Formula	Space group	Method	Remark	Result	experimental value
Y6Fe13Sb	I4/mcm	r²SCAN	the magnetic order is undecided	magnetic moment per atom 0.00 μ_B/atom	-
LiCaSbO4	P2/c	r²SCAN	-	volumetric mass density 4.20 g cm⁻³; cohesive energy per atom 4.70 eV per atom	-
LiNi2O4	P2/m	r²SCAN+U	-	volumetric mass density 4.73 g cm⁻³; ΔE vs. competing phases 45 meV atom⁻¹	-
CoHBO3	Cc	r²SCAN	-	atomic volume 8.5 Å3/atom	-
Mn3O5	P-1	r²SCAN+U	-	saturation magnetization 0.00 T	-
Fe2CoPt	P4/mmm	r²SCAN+rVV10	-	volumetric mass density 12.10 g cm⁻³; ΔE vs. competing phases 62 meV atom⁻¹; cohesive energy per atom 5.45 eV per atom; DOS at E_F 0.45 per eV per atom	-
CsSrSb	P4/nmm	HSEsol	-	computed minimum vertical gap between the valence and conduction bands 2.01 eV; volumetric mass density 4.08 g cm⁻³; ΔE vs. competing phases -60 meV atom⁻¹	-
Tl3NiCl5	Cmcm	r²SCAN+U	-	atomic volume 26.7 Å3/atom	-
U2Ir5PdB2	P4/mmm	r²SCAN+rVV10	-	volumetric mass density 16.98 g cm⁻³; ΔE vs. competing phases 153 meV atom⁻¹; cohesive energy per atom 7.17 eV per atom; DOS at E_F 0.68 per eV per atom	-
LiTaN2	I41/amd	r²SCAN	-	volumetric mass density 8.92 g cm⁻³; ΔE vs. competing phases -92 meV atom⁻¹; cohesive energy per atom 6.05 eV per atom	-
SrPt5Te	P4/mmm	HSE	-	computed band gap E_g 0.00 eV	-
base-centered orthorhombic (BCO) nitinol	-	r²SCAN	-	atomic volume 13.5 Å3/atom	TiNi (P21/m): volume = 13.69 Å³/atom (diffraction)
SmSbTe	P4/nmm	r²SCAN+rVV10	4f moments left out	magnetic moment per atom 0.00 μ_B/atom	-
Y2GeI2	R-3m	HSE	-	computed band gap E_g 0.57 eV	-
sodium tetrathiotantalate	P-43n	r²SCAN+rVV10	-	ΔE_f -1.27 eV per atom	-
rock-salt lanthanum antimonide	Fm-3m	derived from r²SCAN and from the RPA on formation and cohesion (on PBE's orbitals)	-	RPA correction to the formation energy 0.16 eV per atom	-
Rb5OCl3	P4/mmm	r²SCAN	-	magnetic moment per atom 0.00 μ_B/atom	-
Rb2BaOsO6	Fm-3m	r²SCAN	-	high-frequency dielectric constant ε_∞ (r2SCAN) 3.87	-
LaLuO2F2	C2/c	HSE	-	magnetic moment per atom 0.00 μ_B/atom	-
VReB	Ima2	r²SCAN	-	computed band gap E_g 0.00 eV	-
tellurium	R-3m	GGA-PBE	-	atomic volume 32.8 Å3/atom	Te (P3121): volume = 33.99 Å³/atom (diffraction)
ordered Sr0.75Ca0.25O	Pm-3m	diffusion Monte Carlo on cohesion (with LDA's fixed nodes, against r²SCAN+rVV10)	-	cohesive energy correction ΔE_coh from diffusion quantum Monte Carlo -0.29 eV per atom	-
NaAgPb2F11	P-1	r²SCAN	-	volumetric mass density 5.40 g cm⁻³; ΔE vs. competing phases -20 meV atom⁻¹; cohesive energy per atom 3.36 eV per atom	-
Ga4SiSe4	I-4	GGA-PBE	-	volumetric mass density 4.56 g cm⁻³; ΔE vs. competing phases 44 meV atom⁻¹; cohesive energy per atom 3.32 eV per atom	-